GaAl4Sb5 (100) (Imm2), film thickness 8.7 Å
functional: r2SCAN
calculated direct band gap: 0.916 eV
measured: Al0.8Ga0.2Sb (alloy, F-43m): band gap = 1.49 eV (300 K, cast ingot, p-type 8.6e17 to 2.8e18 cm-3, optical)

6R-PbI2, 2D sheet, 4 layers thick
functional: HSE06
calculated direct band gap: 3.018 eV
measured: PbI2 (P63mc): optical gap = 2.58 eV (nanostructure, 3 layers, 3 nm, 4 K, exciton photoluminescence peak wavelength)